UPS (P4/nmm): calculated and measured properties

### Volume
| source | value | notes |
|---|---|---|
| expt. | 19.34 Å³/atom | diffraction |
| SevenNet-l3i5 (machine-learned potential) | 18.76 Å³/atom | calculated |
| PBEsol+U | 19.55 Å³/atom | calculated |
| DFT-PBE | 18.82 Å³/atom | calculated |
| DFT-PBEsol | 17.82 Å³/atom | calculated |
| MACE-MPA-0 (machine-learned potential) | 18.54 Å³/atom | calculated |
| PET-OMat-S (machine-learned potential) | 18.58 Å³/atom | calculated |
| DFT (LDA) | 17.44 Å³/atom | calculated |
| BEEF-vdW | 19.57 Å³/atom | calculated |
| r2SCAN+rVV10 | 19.71 Å³/atom | calculated |
| DFT-r2SCAN | 20 Å³/atom | calculated |

### Lattice constant a
| source | value | notes |
|---|---|---|
| expt. | 3.813 Å | diffraction |
| DFT-PBEsol | 3.713 Å | calculated |

### Net moment
| source | value | notes |
|---|---|---|
| expt. | 0.3467 μB | saturation moment per atom, 5 K, spontaneous moment from easy-axis magnetisation |
| expt. | 0.3433 μB | saturation moment per atom, single crystal, 20 K, vibrating-sample magnetometry |
| PBEsol+U | 0.721 μB/atom | calculated |
| DFT-r2SCAN | 0.829 μB/atom | calculated |
| OFR2 | 0.7 μB/atom | calculated |
| DFT-PBEsol | 0.668 μB/atom | calculated |
| BEEF-vdW | 0.814 μB/atom | calculated |
| DFT-HSE06 | 0.712 μB/atom | calculated |
| HISS | 0.675 μB/atom | calculated |
| HSE12s | 0.662 μB/atom | calculated |
| LDA+SOC | 0.172 μB/atom | calculated |
| TM | 0.717 μB/atom | calculated |
| WC | 0.652 μB/atom | calculated |
| DFT (LDA) | 0.589 μB/atom | calculated |
| DFT-PBE | 0.717 μB/atom | calculated |
| PBEsol+D4 | 0.647 μB/atom | calculated |